Tb3Fe7C2 (P6_3/mmc)
functional: DFT-PBE
atomic volume: 13.4 Å³/atom

KAlHf2S5O (Amm2)
functional: DFT-PBE
atomic volume: 22.9 Å³/atom

WC-type niobium(III) nitride
functional: optB88-vdW
atomic volume: 11.1 Å³/atom
experiment: volume 10.44 Å³/atom (diffraction)

strontium chromium rhenium oxide (Fm-3m)
functional: DFT-PBEsol
remark: doubtful
atomic volume: 11.7 Å³/atom